First-principles data

- GeSi2 (space group P-3m1, trigonal), (11-20) slab, 5.8 Å film, hydrogen-capped: SCAN electron affinity (EA) 3.26 eV
- RuGeS (space group Pmn21), (100) surface, 7.4 Å film: PBE electron affinity (EA) 4.46 eV
- beta-GaAlO3, (100) slab, 17.7 Å film: HSE06@PBE electron affinity (EA) 3.39 eV
- Sb2SeTe2 (space group R3m), sheet, 3 layers: PBE+D3(BJ) (remark: doubtful) electron affinity (EA) 4.08 eV
- HfVO4 (space group P21/c), (001) surface, 15.3 Å film: r2SCAN electron affinity (EA) 4.30 eV
- rock-salt CaSe (space group Fm-3m, cubic), (110) slab, 10.4 Å film: PBE0@PBE electron affinity (EA) 1.75 eV [measured: CaSe (Fm-3m): electron affinity 2.32 eV (temperature dependence of conductivity and thermionic emission)]
- Cd3SeS2 (space group Imm2, orthorhombic), (100) slab, 10.4 Å film: r2SCAN+D3(BJ) electron affinity (EA) 4.24 eV
- rock-salt PbTe (space group Fm-3m, cubic), (001) slab, 16.1 Å film: HSE06 electron affinity (EA) 3.60 eV [measured: PbTe (cubic, Fm-3m): electron affinity 4.6 eV (298 K)]
- As2Se3 (space group C2/m, monoclinic), 2D form, 1 layer: HSE03 electron affinity (EA) 4.33 eV
- V2O5 (space group Pmmn), (010) surface, 17.4 Å film: r2SCAN electron affinity (EA) 5.73 eV [measured: V2O5 (Pmmn): electron affinity 6.46 eV]
- PtRbCsCl6 (space group F-43m, cubic), (110) slab, 7.4 Å film: HSE06@PBE electron affinity (EA) 4.32 eV
- WS2, neutral W vacancy in a sheet, 36-atom cell: LDA electron affinity (EA) 5.65 eV
- TiLa2MgO6 (space group P21/c, monoclinic), (010) slab, 5.6 Å film: PBEsol electron affinity (EA) 1.93 eV
- Zn2BaP2 (space group I4/mmm, tetragonal), (100) slab, 7.9 Å film: optB86b-vdW electron affinity (EA) 3.59 eV
- ZnHgSeTe (space group P3m1, trigonal), (11-20) slab, 10.8 Å film: r2SCAN electron affinity (EA) 4.42 eV
- IrSbTe (space group Pca21, orthorhombic), (100) slab, 9.6 Å film: PBE electron affinity (EA) 4.62 eV
- MgH2O2, Cd atom occupying a Mg lattice site in a sheet, 1 in 7: PBEsol electron affinity (EA) 1.24 eV
- ordered Sn0.5Ge0.25Si0.25 (space group R3m, rhombohedral), (11-20) slab, 6.5 Å film, hydrogen-capped: PBEsol electron affinity (EA) 3.64 eV
- SnPbTe2 (space group R-3m, rhombohedral), (11-20) slab, 4.5 Å film: LDA electron affinity (EA) 3.96 eV
- Pb6S5Se (space group P2/m), (110) surface, 7.4 Å film: BLYP electron affinity (EA) 3.73 eV
- ReTaS4 (space group Pm, monoclinic), 2D form, 1 layer: PBE+D3(BJ) electron affinity (EA) 4.36 eV
- 2H-InCuO2 (space group P63/mmc, hexagonal), (11-20) slab, 6.6 Å film: r2SCAN+D3(BJ) electron affinity (EA) 4.15 eV
- Sn3SiGe2C6 (space group Cm, monoclinic), (010) slab, 10.2 Å film: PBE electron affinity (EA) 4.45 eV
- ZrS2 (space group P63mc, hexagonal), 2D form, 2 layers: PBE+D3(BJ) electron affinity (EA) 5.32 eV
- MoSeTe (space group P63mc, hexagonal), 2D form, 2 layers: PBE+D3(BJ) (remark: doubtful) electron affinity (EA) 3.44 eV
- WSSe (space group P-3m1, trigonal), 2D form, 4 layers: WC electron affinity (EA) 4.41 eV
- ZnSrPF (space group P4/nmm, tetragonal), (100) slab, 6.1 Å film: PBE electron affinity (EA) 3.06 eV
- ordered Hf0.5Zr0.5O2 (space group Pmmn, orthorhombic), (100) slab, 5.4 Å film: PBE electron affinity (EA) 2.25 eV
- TaLi2SbO6 (space group R-3, rhombohedral), (11-20) slab, 10.4 Å film: r2SCAN electron affinity (EA) 4.45 eV
- ThSiO4 (space group I41/amd, tetragonal), (100) slab, 10.7 Å film: HSE06 electron affinity (EA) 2.03 eV
- LuY2LaO6 (space group P3m1, trigonal), (11-20) slab, 3.7 Å film: RPBE electron affinity (EA) 0.89 eV
- ordered GaSe0.5S0.5 (space group Pmn21, orthorhombic), (100) slab, 3.7 Å film: PBEsol electron affinity (EA) 4.66 eV